Simulation summary

With HSE06, we obtain for Ti<sub>2</sub>TaAl [P4/mmm] a D(E) averaged from about 0.2 eV below to about 0.2 eV above E<sub>F</sub> of 0.680 states/eV per atom and a mean Fermi speed of 4.639 10⁵ m/s.
Calculations on Pd8Mn [I4/mmm] with HSE03 yield a theoretical bandgap of 0.00 eV.
With rVV10, we obtain for C4H6N4O3Se2 [P-1] (at 2 GPa) (remark: doubtful) a hole effective mass (harmonic mean over directions) of 3.771 m_e.
With SevenNet-l3i5 (machine-learned potential), we obtain for Ti4CdSb [P-6m2] an atomic volume of 17.9 Å3/atom.
Calculations on MgHg<sub>2</sub>S<sub>3</sub> [Cm] (chemically ordered, Imm2) with SCAN+rVV10 yield an atomic volume of 24.3 Å3/atom.
Calculations on Ta3TiMn8W4 [Pm-3m] with r2SCAN yield an atomic volume of 13.5 Å3/atom.
Calculations on C<sub>10</sub>H<sub>22</sub>Cl<sub>4</sub>Se<sub>2</sub>Sn [C2/c] (at 0.5 gigapascals) with HSE06+D3 yield an atomic volume of 11.1 Å3/atom. In experiments on C10H22Cl4Se2Sn (C2/c) at ambient pressure, the volume is 11.67 Å³/atom (120 K, diffraction).
With r2SCAN, we obtain for Cs<sub>2</sub>Cu<sub>2</sub>ZrTe<sub>4</sub> [C222] ((001) biaxial strain, ε = -1.5%) an E<sub>strained</sub> − E<sub>unstrained</sub> of 2.661 meV/atom and an average in-plane normal stress (+ tensile, − compressive) of -0.796 GPa.
Calculations on NbNi5 [C2/m] with PET-OMat-S (machine-learned potential) yield a ΔH<sub>f</sub> of -0.18 eV atom⁻¹.
With PET-OMat-S (machine-learned potential), we obtain for Co3Ga [Cmcm] a ΔH<sub>f</sub> of -0.09 eV atom⁻¹.
With PBEsol, we obtain for BaAu2VSe4 [I222] (spins ferromagnetic) a D(E) averaged from about 0.4 eV below to about 0.4 eV above E<sub>F</sub> of 0.343 states/eV per atom, a spin polarisation near the Fermi level of 87.21 % and a max. atomic spin moment m<sub>s</sub> of 1.030 μB.
Calculations on C<sub>7</sub>H<sub>3</sub>ClN<sub>2</sub>O<sub>2</sub> [P-1] with r²SCAN+rVV10 (remark: doubtful) yield a hole effective mass (harmonic mean over directions) of 2.811 m_e.